Computed values

InNi$_{4}$Gd (space group No. 216) / GGA-PBEsol / DOS within ~0.2 eV of E$_{F}$: 0.675 states/eV per atom / spin polarization around the Fermi energy: 3.05 % / largest on-site spin moment: 6.778 μ_B
C$_{8}$H$_{4}$As$_{2}$ (space group No. 14) / HSE06+D3(BJ) (remark: doubtful) / theoretical min. direct gap: 1.536 eV
NbGeC2 (space group P3m1) / MACE-MPA-0 (machine-learned potential) / average volume per atom: 13.2 A^3/atom
Pt$_{3}$Cr (space group No. 139), spins up-up-down-down / AM05 / magnetization M: 0.00 μB per atom; vs experimental value: Pt3Cr (Pm-3m): net moment = 0.63 μB/atom (from the magnetisation, on an annealed alloy)
hexagonal Laves phase Mn2Co3Ge (space group P63/mmc) / WC / DOS within ~0.4 eV of E$_{F}$: 1.079 states/eV per atom / spin polarization around the Fermi energy: -48.82 % / largest on-site spin moment: 3.412 μ_B
C$_{10}$H$_{6}$Cl$_{2}$N$_{2}$S$_{2}$ (space group No. 2), at 4 GPa / r²SCAN+rVV10 / orientationally averaged effective hole mass (harmonic average): 3.197 m_e
Ti2VSi3 (space group Amm2), -1% biaxial strain in the (010) plane / LDA / average volume per atom: 13.2 A^3/atom
Si$_{3}$CO$_{8}$ (space group No. 5) / WC (remark: doubtful) / orientationally averaged effective hole mass (harmonic average): 5.828 m_e
Cu$_{7}$Ag (space group No. 225) / HSEsol / DOS within ~0.2 eV of E$_{F}$: 0.234 states/eV per atom
ZnIrSr$_{2}$ (space group No. 11) / r²SCAN / average volume per atom: 27.8 A^3/atom
InAg$_{2}$RhLa$_{4}$ (space group No. 166), +2% biaxial strain in the (0001) plane / r²SCAN / strain component in the direction normal to (0001): -1.521 %
BiInS$_{2}$ (space group No. 166), +0.8% biaxial strain in the (0001) plane / HSE06 / theoretical band gap: 0.00 eV
ZrAu$_{3}$NaTe$_{4}$ (space group No. 111) / GGA-PBEsol / E$_{form}$: -0.32 eV atom⁻¹
Ni$_{2}$MoZrGe$_{4}$ (space group No. 99) / BEEF-vdW / average volume per atom: 15.5 A^3/atom
TaPt6Ga (space group P4/mmm) / r²SCAN / average volume per atom: 15.4 A^3/atom
In2AlN3 (space group P3m1) / rSCAN / average volume per atom: 13.8 A^3/atom
cubic perovskite BiBaO$_{3}$, at 16 GPa / GGA-PBEsol / DOS within ~0.2 eV of E$_{F}$: 0.143 states/eV per atom
HRhS2 (space group Pmn21), -0.8% biaxial strain in the (010) plane / sX-LDA (remark: doubtful: the k-points may have missed a band edge, or a crossing of bands) / theoretical band gap: 1.39 eV
CuCaAs (space group No. 109) / GGA-PBEsol / average volume per atom: 19.7 A^3/atom
Hf$_{2}$N (space group No. 136) / rev-vdW-DF2 / E$_{form}$: -1.38 eV atom⁻¹
CrNiSi (space group Pnma), spins up-up-down-down / r²SCAN / magnetization M: 0.00 μB per atom
Au$_{8}$Fe$_{3}$ (space group No. 12), on the lattice of Fe3Pd8 / r²SCAN / mean nearest-neighbour (NN) spacing: 2.672 Å / ⟨d$_{NN}$⟩ (Au site, 12-fold coordination): 2.730 Å
GaAl4PAs4 (space group Imm2), on the lattice of InAl4PAs4 / r²SCAN / mean nearest-neighbour (NN) spacing: 2.470 Å / ⟨d$_{NN}$⟩ (Ga site, 4-fold coordination): 2.489 Å
KNaMnH6 (space group I-4m2) / LDA / magnetization M: 0.33 μB per atom
AlNaSe$_{2}$ (space group No. 122), +1.6% uniaxial strain along [110] / HSE06 / theoretical band gap: 3.67 eV
Ga$_{8}$AuAg (space group No. 21) / MACE-MPA-0 (machine-learned potential) (remark: doubtful: it relaxed to a cell whose proportions differ from the given one's by over 8%; without LO-TO splitting) / maximum zone-center phonon frequency (no LO-TO splitting): 160 cm^-1
Al$_{4}$NAs$_{3}$ (space group No. 38), at 2 GPa / GGA-PBEsol / average volume per atom: 18.7 A^3/atom
CoIr$_{3}$Ru$_{2}$ (space group No. 38), +2% uniaxial strain along [100] / GGA-PBEsol / maximum first-shell Ir–neighbour separation r$_{max}$: 2.739 Å / mean lateral strain ε$_{lat}$: -0.479 %
CrInBF$_{6}$ (space group No. 1), spins 120° spiral / HSE06 / largest on-site spin moment: 3.676 μ_B / total energy with respect to the solution started from parallel spins: 0.216 meV per Cr atom
ordered MgSe$_{0.5}$S$_{0.5}$ (space group No. 115) / HSE06 / a: 4.103 Å / c: 5.793 Å / density: 2.719 g/cc / mean nearest-neighbour (NN) spacing: 2.490 Å / minimum first-shell distance around Se: 2.555 Å / maximum first-shell Se–neighbour separation r$_{max}$: 2.555 Å
ordered YAs$_{0.5}$Sb$_{0.5}$ (space group No. 166) / r²SCAN / average volume per atom: 27.2 A^3/atom
ZnTa$_{3}$ (space group No. 223) / PET-MAD-S 1.6 (machine-learned potential) / bulk modulus K: 159 GPa